Compound  Symmetry  Functional  Remark  net magnetization [μB/atom]  expt.
monoclinic La2ScTiO6  P2_1/c, monoclinic  DFT-r2SCAN  -  0.1  -
tetragonal Dy2GeTe  I4_1/amd, tetragonal  DFT-PBE  4f moments left out  0.0  -
orthorhombic RbCuAu2Te2  Cmme, orthorhombic  r2SCAN+rVV10  -  0.0  -
rhombohedral NaTi2Te2Se  R-3m, rhombohedral  DFT-r2SCAN  -  0.0  -
hexagonal Mg2Pd3Zn2Pb  P6_3/mmc, hexagonal  DFT-r2SCAN  -  0.0  -
monoclinic Ba4O3F2  C2/m, monoclinic  DFT-r2SCAN  -  0.0  -
Sr3BiI3  R-3c  DFT-r2SCAN  -  0.0  -
marcasite-type OsSb2  -  rev-vdW-DF2  -  0.0  -
orthorhombic Ba2BiO2(AsO4)  Amm2, orthorhombic  DFT-HSE06  -  0.0  -
triclinic Ca2Ag(PO4)2  P-1, triclinic  DFT-r2SCAN  -  0.0  -
CsCoTe2  P-1  r2SCAN+rVV10  -  0.0  -
tetragonal Mg2Si  I4/mmm, tetragonal  DFT-PBE  -  0.0  -
half-Heusler MnAuSn  -  DFT-r2SCAN  -  1.4  saturation moment per atom 1.267 μB (saturation magnetisation)
tetragonal BeFeN2  I-42d, tetragonal  DFT-r2SCAN  -  0.0  -
cubic Mn3SnC  Pm-3m, cubic  DFT-r2SCAN  -  0.0  saturation moment per atom 0.42 μB (perovskite, ferromagnetic, per Mn atom)
LiBF4  Cmcm  PBE0  -  0.0  -
monoclinic FeVF6  P2_1/c, monoclinic  r2SCAN+U  -  0.0  -
rhombohedral CaFeO3  R-3c, rhombohedral  DFT-r2SCAN  -  0.8  -
RbCu2VS4  Ama2  r2SCAN+rVV10  -  0.0  -
monoclinic LiBO2  C2/c, monoclinic  r2SCAN+rVV10  -  0.0  -
orthorhombic Sr3BrCl2F3  Pmmn, orthorhombic  DFT-PBE  -  0.0  -
tetragonal Mn2PbAs2  I4/mmm, tetragonal  DFT-r2SCAN  -  0.0  -
hexagonal Li2BaCdS3  P6_3mc, hexagonal  r2SCAN+rVV10  -  0.0  -
rhombohedral GaSiS  R-3m, rhombohedral  optB86b-vdW  -  0.0  -